We ran PET-OMat-S (machine-learned potential) on Ba3Cd2As4 [C2/m] and found that its volume is 30.7 Å^3/atom. In experiments on it, the volume is 29.56 Å³/atom (296 K, diffraction).

We ran PBE on WTaSe2Te2 [P-6m2] and found that its DOS within ~0.2 eV of E_F is 0.719 states/eV per atom.

When SnGeO2 [Cmc21] is calculated with rev-vdW-DF2, the harmonic mean of the directional hole effective masses is 1.010 m_0.

We ran WC on Cd2SSe [R3m] (+1.5% biaxial strain in the (0001) plane) and found that its m_e* is 0.07 m_0.

When NiHgF3 [Pm-3m] (spins alternating (110) planes) is calculated with PBEsol, the volume is 12.7 Å^3/atom.

We ran PBE on Al3BP4 [P-43m] and found that its volume is 18.3 Å^3/atom.

When cubic KPbCl3 is calculated with LDA, the volume is 33.1 Å^3/atom.

When ZrTi3O8 [P-4m2] (-3.6% biaxial strain in the (110) plane, other dimensions held) is calculated with rev-vdW-DF2 (remark: doubtful), the harmonic mean of the directional hole effective masses is 1.970 m_0.

We ran LAK on Zr3TiN4 [Imma] (remark: doubtful: it includes the strain energy of another functional's geometry) and found that its E_form is -1.78 eV atom⁻¹.

When CdZnSSe [Pmm2] is calculated with r2SCAN, the volume is 23.8 Å^3/atom.

When WS2 [P63/mmc] (+1.5% uniaxial strain along [1-100]) is calculated with GW (G0W0 from PBE), the calculated band gap is 1.34 eV. Experiment gives unstrained WS2 (P63/mmc) a band gap of 1.4 eV (indirect, bulk).

When ZrSiC2 [P63mc] (-3% biaxial strain in the (0001) plane) is calculated with optB88-vdW, the calculated E_g^dir is 0.817 eV.

We ran LAK on Cu2CoAg [Pmmm] (remark: doubtful) and found that its average Fermi velocity is 5.404 10⁵ m/s.

When W4Re [R-3m] is calculated with PBEsol, the volume is 15.5 Å^3/atom.

We ran PET-OMAD-S (machine-learned potential) on LiCo6P4 [P-6m2] (+4.5% biaxial strain in the (10-10) plane) and found that its E_strain is 46.09 meV/atom and its average of the two in-plane principal stresses (tension taken as positive) is 14.27 GPa.

When PbZnTe2 [R-3m] is calculated with PBE, the volume is 29.3 Å^3/atom.